DFT results

At the PET-OMat-S+D3(BJ) (machine-learned potential) level, ordered MgCl1.5Br0.5 in P3m1 shows an atomic volume of 23.0 Å³ per atom.
At the revPBE level, copper(II) gallate (CuGa2O4) in Fd-3m (in the MnGa2O4 lattice) (remark: doubtful) shows a DOS within ~0.4 eV of E_F of 0.488 states/eV per atom.
According to PBEsol, AlB2-type Ni2Th has a ΔH_f of -0.41 eV atom⁻¹.
According to HSE06, cubic indium nitride has a calculated direct band gap of 0.518 eV. In experiments on InN (F-43m), the band gap is 0.61 eV (zincblende, direct).
According to PBEsol+U, AlSe3V in R32 has a DOS within ~0.2 eV of E_F of 0.063 states/eV per atom, a spin polarization near the Fermi level of 65.73 % and a largest local spin magnetic moment μ_spin of 2.036 μB.
According to r2SCAN, a sheet of ordered Hf0.8Ti0.2Se2 has an ionization potential (IP) of 5.62 eV.
At the GW (G0W0 from PBE) level, rock salt sodium fluoride ((111)-plane biaxial strain: -1%) shows a calculated energy band gap of 10.49 eV. Measurements on unstrained NaF (NaCl structure, Fm-3m) find a band gap of 11.6 eV.
At the PBEsol level, In2GaAlO6 in Cm (+2% biaxial strain in the (001) plane, other dimensions held) shows a m_e* of 0.20 m_0.
According to PBEsol, LaO6Ti2Y in Fm-3m has a calculated energy band gap of 0.00 eV.
According to SevenNet-0 (machine-learned potential), ordered CuS0.5Se0.5 in P3m1 (-2.25% biaxial strain in (0001), no Poisson relaxation) has an energy difference ΔE with respect to the unstrained lattice of 9.718 meV per atom and a ⟨σ_∥⟩ (tension positive) of -3.819 GPa.
At the PBEsol level, YScAlN3 in Imm2 (+1.2% biaxial strain in the (001) plane) shows a calculated energy band gap of 0.50 eV.
According to r2SCAN+D3(BJ), Cu2O4SnZn in P4mm (at 1 GPa) has a DOS within ~0.2 eV of E_F of 0.249 states/eV per atom.
According to PBE, Ca3F3P in Pm-3m has an atomic volume of 21.3 Å³ per atom.
At the SevenNet-0+D3(BJ) (machine-learned potential) level, kyanite (Al2O5Si) (uniaxial [001] strain of -3%) shows an atomic volume of 9.1 Å³ per atom. In experiments on unstrained Al2O5Si (P-1), the volume is 9.19 Å³/atom (diffraction).
According to MACE-MPA-0 (machine-learned potential), Al2NiPt in Pmn21 (+1.5% biaxial strain in (100), no Poisson relaxation) has an energy difference ΔE with respect to the unstrained lattice of 5.160 meV per atom and a ⟨σ_∥⟩ (tension positive) of 3.722 GPa.
At the HSE06@PBE level, N11Si6Y3 in P4bm ((110)-plane biaxial strain: -2.25%) shows a calculated energy band gap of 4.39 eV.
According to PBEsol, α′-Ag3In in Pm-3m (at 20 GPa) has an atomic volume of 15.5 Å³ per atom. Measurements on Ag3In (Pm-3m) at ambient pressure find a volume of 17.79 Å³/atom (diffraction).
According to PBE, δ-molybdenum mononitride in P63mc (uniaxial [0001] strain of +2.25%) (remark: doubtful) has an energy difference ΔE with respect to the unstrained lattice of 9.055 meV per atom.
At the SevenNet-0+D3(BJ) (machine-learned potential) level, HfO8SiTi2 in C2/m shows a B_0 of 217 GPa.
At the PET-OMAD-S (machine-learned potential) level, ZrTiPd2Si4 in Pm shows a B_0 of 140 GPa.
At the vdW-DF-cx level, a sheet of SnNiBr4 shows a CBM depth below vacuum of 5.47 eV.
According to PBE, hexagonal cesium magnesium chloride in P63/mmc ((0001)-plane biaxial strain: +1%) has a m_e* of 0.39 m_0.
At the PBEsol level, Hf2IPSi2 in P4mm (remark: doubtful) shows a DOS within ~0.2 eV of E_F of 0.180 states/eV per atom.
According to r2SCAN, NbVSi2 in Pmmm has a DOS within ~0.2 eV of E_F of 0.605 states/eV per atom.